| Compound | Symmetry | Functional | Remark | Result | observed |
|---|---|---|---|---|---|
| CoMnO<sub>5</sub>P | No. 15 | a study of an altermagnet's splitting in HSE06 (with r2SCAN's k-mesh correction) | from a coarse k-mesh | mean altermagnetic spin-splitting energy calculated with the HSE06 hybrid functional 0.075 eV | - |
| TaBS4 | I41/amd | r²SCAN | - | net magnetic moment μ 0.00 μ_B/atom | - |
| antifluorite Mg<sub>2</sub>Ge | No. 225 | r²SCAN | - | formation energy from the elements -0.36 eV/atom | formation enthalpy = -115 kJ/mol (CaF2 type (C1), 298 K) |
| CdPd<sub>2</sub>Ti | No. 225 | r²SCAN | - | shear modulus of elasticity 31 GPa; Young's modulus of elasticity 87 GPa | - |
| Eu2RhIr | Fm-3m | r²SCAN | - | formation energy from the elements -0.32 eV/atom | - |
| Cs3Au2I | Cmmm | HSE06 | - | calculated energy band gap 2.22 eV | - |
| GaZn<sub>3</sub>Cs<sub>2</sub>P<sub>4</sub> | No. 21 | r²SCAN | - | crystallographic density D<sub>x</sub> 4.51 g/cc; decomposition energy ΔE<sub>d</sub> (compound minus competing phases) 37 meV per atom; E<sub>coh</sub> per atom 2.68 eV/atom; DOS at the Fermi level 0.28 per eV per atom | - |
| AuIn2 | P21/m | r²SCAN | - | mean atomic volume 22.5 A^3/atom | AuIn2 (Fm-3m): volume = 22.91 Å³/atom (diffraction) |
| lautite (CuAsS) | No. 62 | HSE06 | - | calculated direct band gap 0.95 eV | - |
| SnAgLi<sub>2</sub> | No. 225 | r²SCAN | - | shear modulus of elasticity 18 GPa; Young's modulus of elasticity 49 GPa | - |
| CrGaSbO<sub>6</sub> | No. 102 | r2SCAN+U | - | crystallographic density D<sub>x</sub> 6.07 g/cc; decomposition energy ΔE<sub>d</sub> (compound minus competing phases) 27 meV per atom | - |
| TiLu<sub>2</sub>O<sub>5</sub> | No. 11 | r²SCAN | - | formation energy from the elements -3.69 eV/atom | - |
| TiNbIr3Zn | P4/nmm | r²SCAN | - | calculated energy band gap 0.00 eV | - |
| Li<sub>4</sub>P<sub>2</sub>S<sub>6</sub> | No. 162 | r2SCAN+rVV10 | - | net magnetic moment μ 0.00 μ_B/atom | - |
| CrBaCsF<sub>5</sub> | No. 139 | r2SCAN+U+rVV10 | - | largest local moment 2.85 μ_B; volume magnetization μ<sub>0M</sub> 0.00 T; E(lowest non-FM order) − E(FM) -86.9 meV per magnetic atom | - |
| AlLaSrO<sub>4</sub> | No. 107 | r2SCAN+U | - | net magnetic moment μ 0.00 μ_B/atom | - |